Computed values

formula  symmetry  theory  average volume per atom [A^3/atom]  experiment
In$_{2}$GaP$_{3}$  C2/m  DFT (PBEsol)  19.1  -
HgPb2Br4  C2/m  DFT (r2SCAN)  38.9  -
Y$_{2}$TaNbN$_{4}$O$_{2}$  C2  DFT (PBEsol)  12.2  -
MgAs$_{3}$P  Pc  DFT (r2SCAN)  22.5  -
Be$_{2}$SnSiSbAs$_{3}$  P1  PET-MAD-S 1.6 (machine-learned potential)  21.9  -
InAl3SbAs3  Pmm2  DFT (r2SCAN)  25.8  -
sodium metathioantimonite  C2/m  hybrid DFT (HSE06)  22.7  NaSbS2 (P-1): volume = 23.95 Å³/atom (diffraction)
Ta$_{3}$Nb$_{3}$B$_{8}$  P$\bar{1}$  PET-MAD-S 1.6 (machine-learned potential)  10.4  -